Computed values

## La2ZrScGe2 (Immm), at 2 GPa
HSE06 results
electronic DOS in a window of about ±0.2 eV centered on the Fermi energy: 0.945 states/eV per atom

## intermetallic ZrVCo (Imma)
WC results
electronic DOS in a window of about ±0.4 eV centered on the Fermi energy: 1.137 states/eV per atom

## intermetallic TiAu2 (I4/mmm)
SCAN+rVV10 results
formation energy per atom: -0.66 eV per atom

## BaFe2PAs (I4mm)
r2SCAN results
electronic DOS in a window of about ±0.2 eV centered on the Fermi energy: 0.555 states/eV per atom

## Ga2PN (Cm)
r2SCAN results
longitudinal sound speed in the polycrystalline material: 6.583 km s⁻¹
transverse acoustic velocity vT in polycrystalline form: 3.791 km s⁻¹
Debye temperature from elastic constants: 502.7 K

## CdZnSe2 (Pmc21)
LDA results
lowest Γ-point phonon frequency excluding acoustic modes (imaginary reported as negative): 33.95 cm-1

## scandium indium aluminum nitride Sc2InAlN4 (Pm), +2% axial strain along [010] at fixed cross-section
mBJ results
calculated bandgap energy: 2.73 eV

## zinc-blende BeSe, ε_biax = +1.6% in the (110) plane
LDA results
calculated bandgap energy: 2.32 eV
experiment: unstrained BeSe (F-43m): band gap 4.2 eV

## MoWAl (Fmm2)
HSE06 results
electronic DOS in a window of about ±0.2 eV centered on the Fermi energy: 0.566 states/eV per atom

## magnesium zirconium nitride MgZrN2 (R-3m), under biaxial strain of -3% in the (0001) plane, other dimensions fixed
r2SCAN results
mean NN distance: 2.198 angstrom
d_min(Zr–first shell): 2.188 angstrom
first-shell Zr bond distance (max.): 2.188 angstrom

## Cs2YSbTe4 (P2/m)
HLE17 results
calculated bandgap energy: 1.53 eV

## SrTaP2O8 (C2/m), under biaxial strain of +2% in the (001) plane, other dimensions fixed
r2SCAN results
lowest Γ-point phonon frequency excluding acoustic modes (imaginary reported as negative): 41.58 cm-1

## PdNiF6 (R-3)
PBE0 results
volume: 12.2 A^3/atom

## magnesium scandium telluride MgSc2Te4 (R-3m)
r²SCAN+D3(BJ) results
reciprocal of the direction-averaged inverse hole effective mass: 0.570 m₀

## intermetallic Pt2Au3 (R-3m), ε_biax = +2% in the (0001) plane
EAM (force field) results
remark: without LO-TO splitting
maximum zone-center phonon frequency (no LO-TO splitting): 157 cm-1

## intermetallic SrLaAgCu (F-43m)
r2SCAN results
electronic DOS in a window of about ±0.2 eV centered on the Fermi energy: 0.756 states/eV per atom
⟨vF⟩: 4.266 10⁵ m/s
intraband plasma frequency ωp (isotropic average): 4.291 eV
orientationally averaged ρλ figure of merit: 13.61 10⁻¹⁶ Ω m²

## intermetallic Hf5InPt4 (C2/m)
r2SCAN results
B0: 139 GPa

## Sr4N2Se (Cmcm)
PBEsol results
me*: 0.23 m₀

## Al4N3Sb (Pmm2), using the Al4N3As cell parameters
PBEsol results
electronic DOS in a window of about ±0.2 eV centered on the Fermi energy: 0.122 states/eV per atom

## monoclinic LiMnO2
MS-PBEl results
remark: not the ground state
volume: 9.5 A^3/atom
experiment: LiMnO2 (Pmmn): volume 9.23 Å³/atom (diffraction)

## intermetallic Ru3Ir (P-6m2)
OFR2 results
formation energy per atom: -0.03 eV per atom

## sodium potassium hydride NaKH2 (R3m)
vdW-DF results
formation energy per atom: -0.30 eV per atom

## intermetallic Pd2RhAl (P4/mmm)
HISS results
Debye temperature from elastic constants: 343.9 K

## calcium gold phosphide Ca2AuP (Fm-3m)
vdW-DF3-opt2 results
calculated bandgap energy: 0.34 eV

## intermetallic ScCu4In (F-43m), [001] axis strained uniaxially by +0.8%
WC results
electronic DOS in a window of about ±0.2 eV centered on the Fermi energy: 0.115 states/eV per atom

## SnC6Si (P3m1)
r2SCAN results
electronic DOS in a window of about ±0.2 eV centered on the Fermi energy: 0.161 states/eV per atom

## calcium ruthenium lead oxide CaRuPb2O6 (R-3)
HSE06 results
remark: without LO-TO splitting
maximum zone-center phonon frequency (no LO-TO splitting): 692 cm-1

## intermetallic Al3Au4Zn (P4/mmm)
PET-MAD-S 1.6 (machine-learned potential) results
elastic stiffness constant C11: 115.5 GPa
elastic stiffness constant C12: 111.8 GPa
elastic stiffness constant C13: 126.5 GPa
elastic stiffness constant C33: 153.1 GPa
elastic stiffness constant C44: 23.80 GPa

## Pb4CdSe2Te3 (R3m)
r2SCAN results
formation energy per atom: -0.55 eV per atom

## InAl3P3As (Pm), using the GaAl3P3As cell parameters
r2SCAN results
remark: without LO-TO splitting
maximum zone-center phonon frequency (no LO-TO splitting): 474 cm-1

## TaTe2H (R3m)
r²SCAN+D3(BJ) results
calculated lowest direct bandgap: 1.930 eV

## Nb4VCrC2N4 (Cm)
r2SCAN results
volume: 10.2 A^3/atom